Calculated properties

CdZnSSe (P3m1) / Stillinger-Weber (force field) / average volume per atom: 23.8 Å³ per atom
perovskite caesium cadmium fluoride / PET-MAD-S 1.6 (machine-learned potential) / average volume per atom: 17.9 Å³ per atom
cesium hexachlorostannate(IV) (Cs2SnCl6) (I4/mmm) / PET-OMat-S (machine-learned potential) / average volume per atom: 34.6 Å³ per atom [lab value: Cs2SnCl6 (Fm-3m): volume 30.77 Å³/atom (diffraction)]
Sr3MgIrO6 (R-3c) / LDA / average volume per atom: 12.8 Å³ per atom
In4SbAs3 (Cm) / PBE / average volume per atom: 31.3 Å³ per atom
GaAlSb2 (P3m1) / PBEsol / average volume per atom: 28.9 Å³ per atom
ScB2N3 (C2/m) / PBE / average volume per atom: 9.1 Å³ per atom
CuNiSe2 (P3m1) / PBEsol / average volume per atom: 18.0 Å³ per atom
Ga4Sb3As (P-43m) / PET-OMat-S (machine-learned potential) / average volume per atom: 28.4 Å³ per atom
SnSi2CGe2 (Imm2) / PBEsol / average volume per atom: 19.1 Å³ per atom
CsRbK2Se6 (Cm) / PET-OMat-S+D3(BJ) (machine-learned potential) / average volume per atom: 32.4 Å³ per atom
PtSn4 (Ccce) / PET-OMat-S (machine-learned potential) / average volume per atom: 24.8 Å³ per atom [lab value: volume 23.39 Å³/atom (diffraction)]
Ba4F4I3Cl (I4mm) / SevenNet-l3i5 (machine-learned potential) / average volume per atom: 29.7 Å³ per atom
TaTi (Pm-3m) / MACE-MPA-0 (machine-learned potential) / average volume per atom: 17.4 Å³ per atom
Ca6SnGeO2 (P4/mmm) / PBEsol / average volume per atom: 21.1 Å³ per atom
HfZrGeTiO8 (I-4) / PBE / average volume per atom: 10.8 Å³ per atom
ZrTiN2Cl2 (Pmm2) / MACE-MPA-0+D3(BJ) (machine-learned potential) / average volume per atom: 18.3 Å³ per atom
MgZn2Se3 (P3m1) / PBEsol / average volume per atom: 23.6 Å³ per atom
aluminum trifluoride (AlF3) (Pm-3m) / LDA / average volume per atom: 11.3 Å³ per atom [lab value: AlF3 (R-3c): volume 10.90 Å³/atom (diffraction)]
Bi4Sb2Te9 (C2/m) / PET-OMAD-S+D3(BJ) (machine-learned potential) / average volume per atom: 30.9 Å³ per atom
GeSc2Se3S (Imm2) / PBE / average volume per atom: 23.2 Å³ per atom
Sn2SeS3 (P-3m1) / PET-OMat-S+D3(BJ) (machine-learned potential) / average volume per atom: 23.6 Å³ per atom
TaNb2B2 (P4/mbm) / PET-OMat-S (machine-learned potential) / average volume per atom: 12.8 Å³ per atom
Sr2CoMnO5 (P4/mmm) / PET-OMat-S (machine-learned potential) / average volume per atom: 13.0 Å³ per atom